DFT-LDA gives Mg2Cd2SeTe3 in Fmm2 a volume of 31.6 Å³/atom.

HSE predicts that Mo3WN2 in Pmm2 (under uniaxial strain of +1% in the [001] direction) has a lowest optical phonon at the zone centre (negative if imaginary) of 135.5 cm⁻¹.

GGA-PBEsol gives NaRhTe2 in R-3m (remark: doubtful) a static dielectric constant of 25.5.

AK13 predicts that Al7P5As2 in R3m has a hole mass (harmonic mean over directions) of 0.525 m_e.

GGA-PBEsol predicts that theta-Al2O3 (biaxial ε_∥ = +1%, (001) plane) has an energy relative to the unstrained cell of 2.270 meV/atom and a mean in-plane stress, positive in tension of 3.844 GPa.

LAK gives Sr2Ca2Cd2As2SbP in Cm a hole mass (harmonic mean over directions) of 0.311 m_e.

r²SCAN gives V in Im-3m (under uniaxial strain of -1.5% in the [111] direction) a mean Fermi velocity of 4.119 10⁵ m/s, a Drude plasma energy (mean over directions) of 8.214 eV, a Drude plasma energy (in the basal plane) of 8.212 eV, a Drude plasma energy (along c) of 8.219 eV, a resistivity times mean free path, ρλ (mean over directions) of 3.515 10⁻¹⁶ Ω m² and a resistivity times mean free path, ρλ (in the basal plane) of 3.495 10⁻¹⁶ Ω m². In the lab, unstrained V (Im-3m) shows a plasma energy of 4.92 eV (from infrared Drude fit, optical) and a plasma energy of 5.16 eV (Drude fit by eye to infrared optical constants).

HSE predicts that La2NiZn in Amm2 (at 1.5 GPa) has a lowest optical phonon at the zone centre (negative if imaginary) of 45.23 cm⁻¹.

RPA@r2SCAN predicts that Cs2AlGaF8 in I4/mmm has a formation energy of -3.30 eV/atom.

r²SCAN predicts that hcp Rh (at p = 12 GPa) has a resistivity at 300 K of 7.6 μΩ cm. In the lab, Rh (Fm-3m) at ambient pressure shows a resistivity of 4.5 μΩ cm (293 K, wrought metal).

rev-vdW-DF2 gives Sn2Te in P63/mmc a theoretical band gap of 0.00 eV.

DFT-LDA gives SrMoF6 in C2/m (biaxial ε_∥ = -0.75%, (100) plane) a theoretical band gap of 0.00 eV.